DFT results

MACE-MPA-0 (machine-learned potential) gives orthorhombic Ti2Ba3O7 (Fmm2) (at 2.5 GPa) a volume of 14.5 Å³/atom.

PBEsol predicts that orthorhombic AgNiTi4 (Cmmm) (remark: without LO-TO splitting) has a top optical phonon of 310 cm-1.

PBEsol gives tetragonal In4AuPd (P4/mmm) a lowest optical phonon at the zone centre (negative if imaginary) of 68.31 cm⁻¹.

PBEsol gives In2AlGa3As6 (P1) (on the lattice of In2AlGa3P6) (remark: doubtful) a static permittivity of 13.5.

PBEsol gives BaScSiF (P4/nmm) (-0.75% biaxial strain in the (100) plane) a lowest optical phonon at the zone centre (negative if imaginary) of 65.99 cm⁻¹.

In experiments on YLiRb2Br6 (phase not stated), the density is 3.8 g/cm³ (Ce-doped). HSE06 predicts that YLiRb2Br6 elpasolite (Fm-3m) has a density of 3.706 g/cm³, a mean distance to the nearest neighbour of 2.972 Å, a lattice constant a of 11.02 Å and a mean distance from the Br site to its 2 nearest neighbours of 2.754 Å.

PET-MAD-S 1.6 (machine-learned potential) gives orthorhombic Cu3PtRh2 (Amm2) an energy of formation of -0.01 eV/atom.

Experiment gives unstrained GeO2 (P42/mnm) a static permittivity of 14.5 (single crystal, in the basal plane, infrared reflectance). PBEsol gives rutile GeO2 (P42/mnm) (-0.75% biaxial strain in the (110) plane) a static permittivity of 13.8.

HSE06 gives Ag2SiTeO6 (R3) a calculated smallest direct gap of 2.449 eV and a hole mass (harmonic mean over directions) of 1.493 m_e.

SCAN+rVV10 gives AcHgO6I (P312) (-3% biaxial strain in the (0001) plane) a volume of 15.2 Å³/atom.

RPA@r2SCAN predicts that TiNbSb (I4mm) has an energy of formation of -0.40 eV/atom.

r²SCAN predicts that CuAlSn2O6 (R3) (at 8 GPa) has a volume of 10.4 Å³/atom.